| Formula | Symmetry | Case | Theory | Remark | Result | experiment |
|---|---|---|---|---|---|---|
| trigonal Cu3CsO2 | No. 164 | - | SCAN+rVV10 | - | computed width of the largest electronic gap close to EF 1.726 eV; computed E_LUMO − E_HOMO 1.726 eV | - |
| In4CdGa11Se12S4 | R3m | - | r2SCAN+D4 | - | computed width of the largest electronic gap close to EF 0.942 eV; computed E_LUMO − E_HOMO 0.000 eV | - |
| rhombohedral BiIn2NaI6 | No. 146 | neutral I vacancy (site 1 of 2), 30-atom supercell | DSH | - | computed width of the largest electronic gap close to EF 2.083 eV; computed E_LUMO − E_HOMO 2.083 eV; total magnetization of the cell 1 μB; maximum spin magnetic moment on a single atom 0.491 μB | - |
| tetragonal AgScTe2 | No. 113 | neutral Ag vacancy, 32-atom supercell | HSE06 hybrid DFT | doubtful: the k-mesh, or the interpolation on it, may be too coarse | computed width of the largest electronic gap close to EF 0.968 eV | - |
| orthorhombic TiGeO4 | No. 18 | - | DD-RSH-CAM | - | computed width of the largest electronic gap close to EF 5.056 eV; computed E_LUMO − E_HOMO 5.056 eV | - |
| α-lithium iridate | - | Bi substitutional on Ir, 1/6 substitution | DSH+SOC | - | computed width of the largest electronic gap close to EF 1.706 eV; computed E_LUMO − E_HOMO 1.102 eV | undoped Li2IrO3 (C2/m): band gap = 0.34 eV (optical conductivity onset) |
| monoclinic Ga3In5Te4Se4 | No. 6 | S substitutional on Te (site 4 of 4), 1/8 substitution | HSE03 | doubtful | computed width of the largest electronic gap close to EF 0.846 eV | - |
| cubic perovskite potassium vanadium trifluoride | - | neutral vanadium vacancy, 40-atom supercell | r2SCAN meta-GGA | not the ground state | computed width of the largest electronic gap close to EF 1.830 eV | - |
| scheelite scandium orthovanadate | - | - | SCAN0 | - | computed width of the largest electronic gap close to EF 5.009 eV; computed E_LUMO − E_HOMO 5.009 eV | ScVO4 (I41/amd): optical gap = 3.49 eV (77 K, lowest band of the luminescence excitation spectrum) |
| In3GaAs4 | Pm | S substituting for As (site 4 of 4), 1 in 16 | HSE06 hybrid DFT | - | computed width of the largest electronic gap close to EF 0.292 eV; computed E_LUMO − E_HOMO 0.000 eV | undoped In3GaAs4 (alloy, F-43m): band gap = 0.57 eV (13 K, photoluminescence) |
| Mg5PbGe6O18 | P1 | close pair | HSE06 hybrid DFT | - | computed width of the largest electronic gap close to EF 3.511 eV; computed E_LUMO − E_HOMO 3.511 eV | - |
| wolframite InTaO4 | P2/c | - | HSE12s | - | computed width of the largest electronic gap close to EF 5.653 eV; computed E_LUMO − E_HOMO 5.653 eV | - |
| CuSiO3 | Pmma | Se substituting for O (2-fold site), 1 in 18 | r2SCAN+D3(BJ) | not the ground state | computed width of the largest electronic gap close to EF 1.454 eV; computed E_LUMO − E_HOMO 0.975 eV | undoped CuSiO3 (dehydrated dioptase, R-3): band gap = 3.52 eV (powder, 300 K, UV-VIS reflectance) |
| ZrSn3SSe7 | P1 | neutral Se-on-Sn antisite (site 1 of 3), 24-atom cell | evGW0@r2SCAN | doubtful | computed width of the largest electronic gap close to EF 0.424 eV; computed E_LUMO − E_HOMO 0.424 eV | - |
| ScAl3C3 | P63/mmc | Pb substituting for Sc, 1 in 6 | HSE06 hybrid DFT | - | computed width of the largest electronic gap close to EF 0.336 eV; computed E_LUMO − E_HOMO 0.000 eV | - |
| orthorhombic VCa2O3 | No. 71 | neutral Ca vacancy, 36-atom supercell | HSE06 hybrid DFT | - | computed width of the largest electronic gap close to EF 2.513 eV; computed E_LUMO − E_HOMO 2.513 eV; total magnetization of the cell 2 μB; maximum spin magnetic moment on a single atom 2.431 μB | - |